DFT results

## HfSnPtSe₆ (space group #146), P = 1 GPa
HSEsol results
calculated lowest direct band-gap energy E_dir: 1.707 eV

## ordered Sr₀.₅Ca₀.₅Te₂ (space group #125), ε_[110] = -0.8%, uniaxial
HSEsol results
calculated lowest direct band-gap energy E_dir: 1.563 eV

## InGa₃Al₃As₇ (space group #160), with the lattice vectors of InGa₃Al₃P₇
hybrid DFT (HSE06) results
calculated lowest direct band-gap energy E_dir: 1.784 eV

## ordered Ge₀.₂₅Si₀.₇₅ (space group #156)
DFT (r2SCAN) results
calculated lowest direct band-gap energy E_dir: 1.049 eV

## dibarium trisilicate (Ba₂Si₃O₈) (space group #4), ε_biax = -1.5% in the (001) plane
GW (G0W0 from PBEsol) results
calculated lowest direct band-gap energy E_dir: 6.772 eV

## NaYO2 (space group I41/amd)
GW (G0W0 from HSE06) results
calculated lowest direct band-gap energy E_dir: 6.934 eV

## TaFeSb (space group P63mc), on the lattice of ZrFeSb
optB88-vdW results
remark: doubtful: the gap is so narrow that the bands may be crossed or inverted
calculated lowest direct band-gap energy E_dir: 0.142 eV

## Cu2HgSiSeS2Te (space group Cm), +3% uniaxial strain along [001], other dimensions held
revM11 results
calculated lowest direct band-gap energy E_dir: 5.638 eV

## Ga2Al5P7 (space group R3m)
DFT (PBEsol) results
calculated lowest direct band-gap energy E_dir: 1.961 eV

## C₆H₁₄N₄O₄Te₂ (space group #2)
HSE06+D3(BJ) results
calculated lowest direct band-gap energy E_dir: 2.697 eV

## Lu₆UO₁₂ (space group #148)
r²SCANh results
calculated lowest direct band-gap energy E_dir: 2.967 eV

## Mg₂NbN₃ (space group #15), with the lattice vectors of Mg₂SbN₃
hybrid DFT (HSE06) results
calculated lowest direct band-gap energy E_dir: 3.031 eV

## YLa₂O₄Cl (space group #123)
hybrid DFT (HSE06) results
calculated lowest direct band-gap energy E_dir: 4.553 eV

## ordered Zr₀.₅Hf₀.₅S₁.₇₅Se₀.₂₅ (space group #8), P = 8 GPa
CAM-B3LYP results
calculated lowest direct band-gap energy E_dir: 3.176 eV

## ordered Cs₀.₅Na₀.₅CdSb (space group #164)
DFT (r2SCAN) results
remark: doubtful: the gap is so narrow that the bands may be crossed or inverted
calculated lowest direct band-gap energy E_dir: 0.059 eV

## calcium scandate (CaSc₂O₄) (space group #62)
hybrid DFT (HSE06) results
calculated lowest direct band-gap energy E_dir: 5.216 eV

## ordered AgAl₀.₅Ga₀.₅O₂ (space group #10), with the lattice vectors of Ag₂ScAlO₄
hybrid DFT (HSE06) results
calculated lowest direct band-gap energy E_dir: 2.348 eV

## LiAg₂InCl₆ (space group #146), with the lattice vectors of LiAg₂BiCl₆
hybrid DFT (HSE06) results
calculated lowest direct band-gap energy E_dir: 3.434 eV

## Sb₄N₆Se (space group #58)
hybrid DFT (HSE06) results
calculated lowest direct band-gap energy E_dir: 1.179 eV
hole eff. mass (directional harmonic avg.): 1.759 m₀

## BaPdS₂ (space group #63), ε_biax = -1% in the (001) plane
DFT (r2SCAN) results
calculated lowest direct band-gap energy E_dir: 0.493 eV

## C14H6Br2O2 (space group P-1)
rVV10 results
calculated lowest direct band-gap energy E_dir: 1.223 eV

## C₁₈H₁₄N₂O₂S₂ (space group #14)
HSE06+D3(BJ) results
calculated lowest direct band-gap energy E_dir: 2.711 eV
measured: optical gap = 2.46 eV (diffuse reflectance)

## Hf₂PtS₆ (space group #148)
PBEsol0 results
calculated lowest direct band-gap energy E_dir: 3.075 eV

## NbSeSH (space group #160), ε_[112̄0] = -4.5%, uniaxial
DD-r²SCANH results
calculated lowest direct band-gap energy E_dir: 2.995 eV